ZrIn3 (I4/mmm): calculated and measured properties

Lattice constant c
- calculated, DFT-r2SCAN: 9.886 Å
- expt.: 9.786 Å (D022)
- expt.: 9.785 Å (powder X-ray diffraction)

Lattice constant a
- calculated, DFT-r2SCAN: 4.255 Å
- expt.: 4.248 Å (powder X-ray diffraction)
- expt.: 4.24 Å (TiAl3 type (DO22), high-temperature form)
- expt.: 4.238 Å (D022)
- expt.: 4.3 Å (ZrAl3 type (DO23), room-temperature form)